Calculated properties

- A15 V3Pd (Pm-3n), Pt_V defect, 1 out of 24: r2SCAN+SOC density of states within about 0.4 eV of the Fermi energy 1.184 states/eV per atom
- (10-10) AuCrTe2 surface (R-3m), 5.7 Å slab: HSE06 hybrid DFT density of states within about 0.2 eV of the Fermi energy 0.182 states/eV per atom, spin polarization P close to the Fermi level 24.24 %, maximum local spin moment 3.914 Bohr magnetons
- (110) ScV2 surface (I4/mmm), 6.7 Å slab: HSE06 hybrid DFT (remark: doubtful: it includes the strain energy of another functional's geometry) surface energy σ 2.23 J m⁻²
- Nb8B4Sn2SeS (Imm2): DFT (PBEsol) volume per atom 15.2 Å³/atom
- tin disulfide (SnS2) (R-3m), Ti_Sn defect (site 1 of 2), 1 out of 12: HSE06 hybrid DFT (remark: doubtful: it includes the strain energy of another functional's geometry) energy of substitution -2.42 eV
- (001) AuCuSeS3 surface (P2_1/m), 7.6 Å slab: r2SCAN meta-GGA E_vac − E_VBM 5.22 eV
- Sb2SSeTe, Pb_Sb defect (site 4 of 6) in a sheet, 1 out of 18: SCAN+rVV10 (remark: doubtful: it includes the strain energy of another functional's geometry) energy of substitution -0.01 eV
- Cu2SbTe3 (Cc), (010) surface, 22.0 Å film: DFT (PBEsol) density of states within about 0.2 eV of the Fermi energy 0.514 states/eV per atom
- RaCoTeO6 (P312): rMGGAC density of states within about 0.4 eV of the Fermi energy 0.304 states/eV per atom, spin polarization P close to the Fermi level -97.85 %, maximum local spin moment 0.665 Bohr magnetons
- (100) Ti3MoIr2 surface (Cmmm), 4.4 Å slab: DFT (PBEsol) density of states within about 0.2 eV of the Fermi energy 0.940 states/eV per atom
- (100) Fe3Pt2Ni surface (C2/m), 19.2 Å slab: r2SCAN meta-GGA surface energy σ 1.53 J m⁻²
- Ni5AuInCo (Immm): HSE06 hybrid DFT net spin moment 0.60 Bohr magnetons per atom
- Mn5FeCo6 (Cmmm): HISS calculated E_gap 0.00 eV
- (110) HfPdZn2 surface (F-43m), 8.9 Å slab: MS-PBEl density of states within about 0.2 eV of the Fermi energy 0.639 states/eV per atom
- Hf9TiIn2 (P4/mmm), neutral H interstitial, 24-atom cell, from the pure elements: HSE06 hybrid DFT (remark: doubtful: it includes the strain energy of another functional's geometry) E_form -0.75 eV
- Ag5Au3Al6 (Amm2): EAM (force field) maximum phonon frequency at Γ (simulation cell) 238.0 1/cm
- Ga3Al2N5 (Imm2), Cd substituting for Ga (site 1 of 2), 1 in 15: HSE06 hybrid DFT calculated maximum bandgap in the neighbourhood of the Fermi energy 2.773 eV, calculated gap between the highest occupied and lowest unoccupied levels 0.518 eV, M_tot per cell 1 Bohr magnetons, maximum local spin moment 0.339 Bohr magnetons [measured: Al0.4Ga0.6N (alloy, wurtzite, P63mc): band gap 4.22 eV (film, 295 K, optical transmission)]
- BaLaRu2Ge2 (P4mm), Pt_Ru defect, 1 out of 8: r2SCAN meta-GGA unit-cell parameter a 4.321 angstrom, lattice constant c 7.975 angstrom, average distance from the impurity site to the 4 nearest atoms 2.564 angstrom, volumetric strain based on volume per atom -0.155 %
- (001) CuIn4 surface (P4/nbm), 17.3 Å slab: HSEsol electron work function 3.93 eV
- Pt6Ag3AuCu4 (P1): HSE06 hybrid DFT density of states within about 0.4 eV of the Fermi energy 0.346 states/eV per atom
- Hf4AlC2Se (P-6m2), Te_Se defect, 1 out of 4: r2SCAN meta-GGA unit-cell parameter a 3.361 angstrom, lattice constant c 13.45 angstrom, average distance from the impurity site to the 6 nearest atoms 2.818 angstrom, volumetric strain based on volume per atom 1.425 %
- CsRbCd2P2 (P-3m1), Sb_P defect, 1 out of 8: DFT-LDA calculated gap between the highest occupied and lowest unoccupied levels 0.000 eV
- (110) SrCaMgP2 surface (Cmc2_1), 8.2 Å slab: rev-vdW-DF2 EA 2.41 eV
- Hf3Zr3C2N4 (P3m1), Va_C^0 defect (next to 6 Zr), calculated in a cell of 36 atoms: DFT (PBEsol) density of states within about 0.4 eV of the Fermi energy 0.268 states/eV per atom